Ho(TeO3)Cl (Pnma): theory against experiment

### Volume
| source | value | notes |
|---|---|---|
| r2SCAN | 19.28 Å³/atom | calculated |
| r²SCAN+rVV10 | 18.79 Å³/atom | calculated |
| experiment | 19.18 Å³/atom | diffraction |